Calculated properties

Q: What does r2SCAN give for AuGaRe2 (P4/mmm, #123)?
A: The formation energy is 0.51 eV atom⁻¹.

Q: What does LDA give for Ge2STe (Pm)?
A: The atomic volume is 23.6 A^3/atom.

Task: estimate the LDA result for galena (PbS).
Answer: Voigt–Reuss–Hill shear modulus 37.58 GPa, E_VRH 94.59 GPa, C11 164.4 GPa, C12 15.74 GPa, C44 22.90 GPa and Poisson's ratio (Voigt–Reuss–Hill average) 0.259
As measured, it has a shear modulus of 31.9 GPa (galena, single crystal, 298 K), a Young's modulus of 70.2 GPa (300 K, from measured sound speeds, ultrasonic pulse-echo), a C11 of 127 GPa (rock salt, 300 K), a C12 of 29.8 GPa (cubic), a C44 of 23 GPa (300 K) and a Poisson's ratio of 0.28 (300 K, ultrasonic pulse-echo).

Task: estimate the PBEsol result for BaFe2HfO6 (P4/mmm, #123).
Answer: D_calc 8.296 g/cc, nearest-neighbor distance averaged over all atoms 2.009 angstrom, cell parameter a 3.746 angstrom, length of lattice vector c 7.468 angstrom and average Fe-site bond length (6 nearest neighbors) 1.891 angstrom

Task: estimate the vdW-DF-cx result for ordered Hf0.5Zr0.5S2 (P2_1/m, #11).
Answer: atomic volume 19.7 A^3/atom

Q: What does LDA give for Nb2WMo3 (Cmm2)?
A: The electronic density of states near the Fermi level (within about 0.2 eV) is 0.548 states/eV per atom.

Q: What does HSE06@PBE give for Al2As2GaP (P3m1, #156) (at 3 GPa)?
A: The theoretical E_g (direct) is 2.440 eV.

Task: estimate the PBE result for Cd3PSb (Cmme, #67).
Answer: atomic volume 27.5 A^3/atom